DFT results

Task: estimate the GGA-PBE result for hexagonal gallium phosphide.
Answer: relative total energy (Pa-3 phase taken as zero) -154.9 meV/atom

Q: What does WC give for Lu4Ti3O12 [R-3] (at 16 GPa)?
A: The calculated direct band gap is 2.724 eV.

Q: What does GGA-PBE give for Ba₃W₂O₈ [#166]?
A: The enthalpy of formation is -2.40 eV atom⁻¹.

Q: What does PBE+SOC give for a nanosheet of SnSb₂Te₄ (strained +0.8% along both in-plane axes)?
A: The ionization energy is 4.95 eV.

Task: estimate the r²SCAN result for ditantalum silicide [#140] (biaxial ε∥ = +2%, (100) plane).
Answer: D(EF) 0.462 states/eV per atom, strain energy Es 13.74 meV/atom and mean in-plane stress (negative in compression) 6.713 GPa

Task: estimate the r²SCAN result for MoIrGe₂ [#4] (biaxial ε∥ = -2.4%, (001) plane).
Answer: maximum first-shell bond length around molybdenum 3.147 Å

Q: What does PBE+U give for Eu₄SrO₅ [#87]?
A: The V/N is 17.4 A^3/atom.

Q: What does GGA-PBE give for bismuth tantalate [#65]?
A: The V/N is 14.5 A^3/atom.
Measurements on BiTaO4 (Pnna) find a volume of 13.72 Å³/atom (diffraction).

Q: What does PET-OMat-S (machine-learned potential) give for K2AgSbCl6 [Fm-3m] (at 2 GPa)?
A: The lowest optical phonon frequency at Γ (imaginary shown as negative) is -70.61 cm⁻¹.

Task: estimate the GGA-PBE result for Mg₄MnO₅ [#166] (uniaxial [0001] strain of -1.6%).
Answer: unit cell dimension a 3.044 Å, lattice constant c 36.72 Å, mass density 3.926 g/cm³, mean nearest-neighbour distance 2.131 Å, shortest center-to-vertex distance in the Mg coordination polyhedron 2.114 Å and maximum first-shell bond length around magnesium 2.131 Å

Task: estimate the PBE+D3(BJ) result for trigonal tellurium.
Answer: V/N 31.8 A^3/atom
In the lab, Te (P3121) shows a volume of 34.00 Å³/atom (diffraction).

Task: estimate the AM05 result for PdPtGe2 [P4mm] (started as Pmm2).
Answer: D(EF) 0.160 states/eV per atom, average band velocity magnitude at EF 9.475 10⁵ m/s and relative total energy (P4mm phase taken as zero) 0.00 meV/atom

Task: estimate the LDA result for ordered Hf₀.₂₅Ti₀.₇₅O₂ [#65] (uniaxial [010] strain of -1.5%).
Answer: calculated energy band gap 1.93 eV

Q: What does HSE give for ordered Cd₀.₅Zn₀.₅O [#156]?
A: The calculated direct band gap is 1.453 eV.

Q: What does PBE+D3 give for cubic perovskite cesium calcium chloride [#221]?
A: The enthalpy of formation is -2.49 eV atom⁻¹.

Task: estimate the r²SCAN result for Co₃PtSi₄ [#146] (remark: doubtful: it includes the strain energy of another functional's geometry).
Answer: enthalpy of formation -0.41 eV atom⁻¹